DFT results

Within DD-r2SCANH, TeSe3O8 (Pm) (+2% uniaxial strain along [010]) is found to have a theoretical smallest direct gap of 5.676 eV and a median energy of optical excitations of 9.058 eV.
Ba4Fe (Pm-3m, No. 221) was studied in MS-B86bl, where its volume equals 55.5 Å³ per atom.
Ba2CoOsO6 (P4/mmm, No. 123) (ordered P4/mmm structure with 33% unlike-atom pairs) was studied in MVS, where its density of states N(E) averaged over approximately E_F ± 0.4 eV equals 0.522 states/eV per atom, its spin polarization near E_F equals -35.83 % and its maximum local spin moment equals 2.825 μB.
O3-NaScO2 was studied in PBEsol, where its volume equals 11.6 Å³ per atom. Measurements on NaScO2 (R-3m) find a volume of 11.77 Å³/atom (diffraction).
BSe (P6_3/mmc, No. 194) was studied in r2SCAN+rVV10, where its density of states N(E) averaged over approximately E_F ± 0.2 eV equals 0.179 states/eV per atom, its average Fermi velocity equals 11.36 10⁵ m/s and its ΔE (vs. R-3m phase) equals 1273 meV per atom.
Within HSE12, Hg3SSe2 (P3m1, No. 156) (at the lattice parameters of Cd3SSe2) is found to have a theoretical band-gap energy of 0.24 eV.
Within r2SCAN, Ta2O5 (C2/m, No. 12) (+1.2% strain applied along the [100] axis) is found to have a strain energy of 0.038 meV per atom and a uniaxial stress σ (positive in tension) of 0.365 GPa.
Ti2TaSn (P4_2/mmc, No. 131) (+2% biaxial strain in (001), no Poisson relaxation) was studied in r2SCAN+SOC, where its density of states N(E) averaged over approximately E_F ± 0.2 eV equals 1.571 states/eV per atom, its strain energy equals 14.72 meV per atom and its avg. in-plane stress (+ = tension) equals 6.054 GPa.
TiMnAg6 (P4/mmm, No. 123) was studied in MACE-MPA-0 (machine-learned potential), where its G_VRH equals 22.82 GPa, its E_VRH equals 62.85 GPa, its C11 equals 99.24 GPa, its C12 equals 72.20 GPa, its C13 equals 82.31 GPa and its C33 equals 98.07 GPa.
ordered Ga0.5Al0.5Se (I4/mcm, No. 140) was studied in r2SCAN, where its volume equals 23.8 Å³ per atom.
Mg2FeH6 (Fm-3m, No. 225) (strained +6.75% in shear between [110] and [001]) was studied in BLYP, where its frequency of the lowest Γ-point optical mode (negative values denote imaginary frequencies) equals -243.3 cm-1.
Fe8Co (I4/mmm, No. 139) was studied in PBEsol, where its density of states N(E) averaged over approximately E_F ± 0.2 eV equals 0.856 states/eV per atom, its spin polarization near E_F equals 33.02 % and its maximum local spin moment equals 2.369 μB.
Mg2Al2Se5 (P-3m1, No. 164) (under 3 GPa pressure) was studied in DD-RSH-CAM, where its theoretical band-gap energy equals 2.69 eV.
Pb7Se5Te2 (R3m, No. 160) was studied in r2SCAN, where its E_form equals -0.44 eV/atom.
Within vdW-DF-cx, Ca2C (Fm-3m) is found to have a Poisson's ratio (Voigt–Reuss–Hill average) of 0.279, a speed of sound (longitudinal, polycrystalline) of 6.213 km s⁻¹, a transverse acoustic velocity v_T in polycrystalline form of 3.440 km s⁻¹ and a Debye temperature (elastic) of 419.1 K.
Within HSE06, MnCo2Ge (Fm-3m, No. 225) is found to have a density of states N(E) averaged over approximately E_F ± 0.2 eV of 0.378 states/eV per atom, a spin polarization near E_F of -11.30 % and a maximum local spin moment of 3.597 μB. Experiment gives it an ordered moment of 3.6 μB (L21, for Mn).